Calculated properties

| formula | symmetry | case | method | computed Eg [eV] | experiment |
|---|---|---|---|---|---|
| yttrium germanide YGe2 | P21/m, no. 11 | - | r2SCAN | 0.00 | YGe2 (Cc (tetragonal), I41/amd): band gap 0 eV (a metal, no gap) |
| magnesium zinc cadmium telluride MgZnCd2Te4 | Cm, no. 8 | +3% biaxial (010) strain at constant perpendicular cell length | HSE06 | 1.64 | - |
| As1 Ba2 I1 | R-3m, no. 166 | - | GLLB-SC | 2.86 | - |
| 3R-MoSe2 | R3m | - | HSE06+D3(BJ) | 1.40 | MoSe2 (R3m): optical gap 1.54 eV (nanostructure, 1 layer, photoluminescence) |